Simulation summary

TlAg3Se2 [C2/m], -0.8% biaxial strain in the (001) plane
functional: r²SCAN
lattice constant a: 16.36 Å
lattice constant b: 4.295 Å
unit cell dimension c: 8.943 Å
mass density: 7.960 g/cm^3
average nearest-neighbour interatomic distance: 2.752 Å
shortest Se nearest-neighbour distance: 2.598 Å

RuNi [P4/nmm]
functional: GGA-PBE
lattice constant a: 2.636 Å
unit cell dimension c: 7.161 Å
mass density: 10.66 g/cm^3
average nearest-neighbour interatomic distance: 2.551 Å

rhombohedral Zn₂AsF [R3m]
functional: GGA-PBEsol
lattice constant a: 4.158 Å
unit cell dimension c: 12.99 Å
mass density: 5.757 g/cm^3
average nearest-neighbour interatomic distance: 2.224 Å
shortest As nearest-neighbour distance: 2.423 Å
longest As–X distance (X = first-shell neighbor): 2.428 Å

trigonal TiSnS₃Se [P3m1], -4.5% isotropic strain within the (0001) plane
functional: PBE+D3(BJ)
lattice constant a: 3.394 Å
unit cell dimension c: 11.85 Å
mass density: 4.798 g/cm^3
average nearest-neighbour interatomic distance: 2.478 Å
shortest Se nearest-neighbour distance: 2.553 Å
longest Se–X distance (X = first-shell neighbor): 2.553 Å

Ga4PBi2Sb [I-42m], at 1.5 GPa
functional: GGA-PBEsol
lattice constant a: 5.976 Å
unit cell dimension c: 12.01 Å
mass density: 6.578 g/cm^3
average nearest-neighbour interatomic distance: 2.487 Å
shortest Bi nearest-neighbour distance: 2.674 Å
longest Bi–X distance (X = first-shell neighbor): 2.674 Å

trigonal In₄Te₂SeS [P3m1], -1% isotropic strain within the (0001) plane
functional: PBE+D3(BJ)
lattice constant a: 4.107 Å
unit cell dimension c: 17.07 Å
mass density: 5.496 g/cm^3
average nearest-neighbour interatomic distance: 2.714 Å
shortest Se nearest-neighbour distance: 2.679 Å
longest Se–X distance (X = first-shell neighbor): 2.679 Å

monoclinic YSc₂N₃ [P2/m]
functional: GGA-PBE
lattice constant a: 5.706 Å
lattice constant b: 3.296 Å
unit cell dimension c: 8.068 Å
mass density: 4.833 g/cm^3
average nearest-neighbour interatomic distance: 2.302 Å
angle β between the conventional lattice vectors a and c: 90.08 °

monoclinic Si₄CGe₃ [Pm], ε_[001] = +2.4%, uniaxial
functional: GGA-PBE
lattice constant a: 6.479 Å
lattice constant b: 3.754 Å
unit cell dimension c: 12.66 Å
mass density: 3.692 g/cm^3
average nearest-neighbour interatomic distance: 2.219 Å
shortest C nearest-neighbour distance: 1.941 Å

rhombohedral Li₂CuAlAs₂ [R3m], at a pressure of 2.5 GPa
functional: GGA-PBEsol
lattice constant a: 4.071 Å
unit cell dimension c: 20.04 Å
mass density: 4.404 g/cm^3
average nearest-neighbour interatomic distance: 2.414 Å
shortest Li nearest-neighbour distance: 2.330 Å
longest Li–X distance (X = first-shell neighbor): 2.947 Å

trigonal CuGaOTe [P3m1], at a pressure of 3 GPa
functional: GGA-PBEsol
lattice constant a: 3.515 Å
unit cell dimension c: 6.522 Å
mass density: 6.587 g/cm^3
average nearest-neighbour interatomic distance: 2.139 Å
shortest Te nearest-neighbour distance: 2.506 Å
longest Te–X distance (X = first-shell neighbor): 2.759 Å

tetragonal CoAgAl₂ [P4/mmm], -2.4% isotropic strain within the (001) plane
functional: GGA-PBEsol
lattice constant a: 2.786 Å
unit cell dimension c: 6.953 Å
mass density: 6.793 g/cm^3
average nearest-neighbour interatomic distance: 2.523 Å
shortest Ag nearest-neighbour distance: 2.786 Å
longest Ag–X distance (X = first-shell neighbor): 2.839 Å

tetragonal ordered Cd₀.₂Zn₀.₈Se [I-4m2], +2.4% isotropic strain within the (001) plane
functional: GGA-PBE
lattice constant a: 4.210 Å
unit cell dimension c: 28.45 Å
mass density: 5.063 g/cm^3
average nearest-neighbour interatomic distance: 2.525 Å
shortest Cd nearest-neighbour distance: 2.669 Å
longest Cd–X distance (X = first-shell neighbor): 2.669 Å

hexagonal LuRu₃B₂ [P6/mmm]
functional: r²SCAN
lattice constant a: 5.445 Å
unit cell dimension c: 3.011 Å
mass density: 10.73 g/cm^3
average nearest-neighbour interatomic distance: 2.315 Å
shortest Lu nearest-neighbour distance: 3.011 Å
longest Lu–X distance (X = first-shell neighbor): 3.144 Å
measured: a = 5.439, c = 3.016 Å (diffraction)

trigonal Ga₂Al₄NP₅ [P3m1]
functional: GGA-PBEsol
lattice constant a: 3.758 Å
unit cell dimension c: 18.44 Å
mass density: 3.064 g/cm^3
average nearest-neighbour interatomic distance: 2.246 Å

trigonal TaWS₂Se₂ [P3m1], +1.5% isotropic strain within the (0001) plane
functional: r2SCAN+rVV10
lattice constant a: 3.361 Å
unit cell dimension c: 12.65 Å
mass density: 7.878 g/cm^3
average nearest-neighbour interatomic distance: 2.490 Å
shortest W nearest-neighbour distance: 2.442 Å
longest W–X distance (X = first-shell neighbor): 2.552 Å

tetragonal Pb₃S₂Te [I4/mmm]
functional: LDA
lattice constant a: 4.282 Å
unit cell dimension c: 18.02 Å
mass density: 8.177 g/cm^3
average nearest-neighbour interatomic distance: 2.916 Å
shortest Pb nearest-neighbour distance: 2.869 Å
longest Pb–X distance (X = first-shell neighbor): 3.149 Å